First-principles data

| Formula | Space group | System | Method | Remark | Result | experimental value |
|---|---|---|---|---|---|---|
| SnGe3Si8 | C2 | - | PET-OMAD-S (machine-learned potential) | - | enthalpy of formation 0.05 eV atom⁻¹ | - |
| ordered AlP0.5As0.5 | Pmn21 | (110) facet, 13.6 Å slab | GGA-PBEsol | - | computed smallest direct gap 1.635 eV | - |
| TaW2Mo2C5 | P3m1 | - | GGA-PBE | - | electronic density of states near the Fermi level (within about 0.4 eV) 0.296 states/eV per atom | - |
| LaSi2NbO8 | I-4m2 | (100) facet, 10.3 Å slab | GGA-PBEsol | - | electron affinity (EA) 4.47 eV | - |
| Si3CGe2 | I-4m2 | (100) surface, 7.3 Å film | GGA-PBE | - | mean NN distance 2.154 Å; extent of the slab's atomic coordinates along the surface normal 6.394 Å; minimum distance between any two atoms 1.855 Å | - |
| PdTe2 | Pa-3 | (111) facet, 7.6 Å slab | r²SCAN | - | work function Φ 4.94 eV | - |
| CoFe | P-6m2 | (11-20) facet, 6.2 Å slab | r²SCAN | - | work function Φ 4.17 eV | - |
| c-BAs | - | (110) facet, 8.5 Å slab | GGA-PBE | - | electron affinity (EA) 4.73 eV | - |
| Sr2MgB2O6 | C2/m | - | GGA-PBE | - | a-axis lattice constant 9.120 Å; b-axis lattice constant 5.187 Å; lattice parameter c 6.201 Å; density ρ 4.095 g/cm^3; mean NN distance 1.672 Å; lattice parameter β (conventional cell) 118.7 ° | a = 9.046, b = 5.158, c = 6.103 Å (single crystal, 113 K, single-crystal X-ray diffraction, on the paper's own axes) |
| K2BiAsSnS6 | P3 | - | RPBE | - | directionally averaged hole effective mass (harmonic mean) 0.861 m_0 | - |
| CaGe | - | slab model of the (001) surface, thickness of about 8 Å, with substitution of the outermost Ca by Gd | r²SCAN | - | magnetic moment per atom 1.80 μB/atom | - |
| NaHS | P21/m | (100) facet, 11.3 Å slab | PET-OMAD-S+D3(BJ) (machine-learned potential) | - | specific surface energy 0.49 J m-2 | - |
| AgSbI4 | P3m1 | - | PBE+D3 | doubtful: the average over energy may be far from the value at the Fermi level itself, and can even change the other way | electronic density of states near the Fermi level (within about 0.4 eV) 0.448 states/eV per atom | - |
| ordered Mg0.2Cd0.8Se | R3m | (11-20) facet, 6.5 Å slab | r2SCAN+D3(BJ) | - | electron affinity (EA) 3.95 eV | - |
| rock-salt TiC | - | (110) facet, 6.1 Å slab | GGA-PBE | - | work function Φ 3.64 eV | work function = 3.7 eV ((110) face) |
| SrSiO3 | Pm-3m | neutral native oxygen interstitial, cell size N_atoms = 40 | HSE06@PBE | - | computed widest band gap in the vicinity of the Fermi level 5.257 eV; computed energy separation between the highest filled and lowest empty states 5.257 eV | - |